Compound; Space group; Functional; Static dielectric constant ε0; expt.
magnesium ditantalate (MgTa₂O₆); Imm2; PBEsol; 83; MgTa2O6 (P42/mnm): static permittivity 30.5 (powder, microwave dielectric measurement)